With GW (G0W0@PBE), we obtain for PbFCl-type CaFCl a computed smallest direct gap of 9.036 eV.
With HSE06, we obtain for NaLiV2O4 (P-3m1) (on the lattice of NaLiNb2O4) a computed smallest direct gap of 1.107 eV.
With HSEsol, we obtain for antifluorite Mg2Ge (Fm-3m) a computed smallest direct gap of 1.698 eV. Measurements on Mg2Ge (Fm-3m) find a smallest direct gap of 1.64 eV.
Calculations on cubic Hf5SnN8 (F-43m) with HSE06@PBE yield a computed smallest direct gap of 2.005 eV.
Calculations on AsGa3N4 (P3m1) (on the lattice of InGa3N4) with r2SCAN yield a computed smallest direct gap of 1.020 eV.
With PBE+D3(BJ), we obtain for hexagonal barium chloride (P-62m) a computed smallest direct gap of 4.561 eV.
Calculations on Al2SeS (P3m1) with PBEsol+D3(BJ) yield a computed smallest direct gap of 2.236 eV.
With GFN1-xTB (tight binding), we obtain for HfSi2N4 (I-42d) (remark: doubtful: it relaxed to a cell whose proportions differ from the given one's by over 8%) a computed smallest direct gap of 1.701 eV.
Calculations on rhombohedral magnesium metastannate (R3m) with LDA (remark: doubtful: the gap is so narrow that the bands may be crossed or inverted) yield a computed smallest direct gap of 0.369 eV.
Calculations on a two-dimensional crystal of GaAl2In3Se4Te2 with GLLB-SC yield a computed smallest direct gap of 2.526 eV.
Calculations on monoclinic VNbTa2O10 (Pm) with PBE yield a computed smallest direct gap of 1.585 eV.
Calculations on HfSiO4 (C2) (on the lattice of TiSiO4) with PBE yield a computed smallest direct gap of 4.758 eV.
Calculations on a two-dimensional crystal of ordered W0.5Mo0.5O3 (biaxial strain ε∥ = +0.8%) with HSE06@PBE yield a computed smallest direct gap of 3.997 eV.
With rev-vdW-DF2, we obtain for orthorhombic ordered W0.75Mo0.25S2 (Pmm2) (+0.8% (010) biaxial strain) a computed smallest direct gap of 1.494 eV. In experiments on W0.75Mo0.25S2 (alloy, P63/mmc), the optical gap is 1.9 eV (1 layer, reflectance contrast at room temperature).
With LDA, we obtain for tetragonal SnCaO2 (P4mm) a computed smallest direct gap of 1.788 eV.
With GW (G0W0@PBE), we obtain for alpha-boron (-2.4% equibiaxial strain in (10-10), other strain components zero) a computed smallest direct gap of 2.143 eV. In the lab, B (amorphous) shows a smallest direct gap of 2.08 eV (298 K, onset of direct absorption, tentative assignment, 0.37 um film, optical absorption).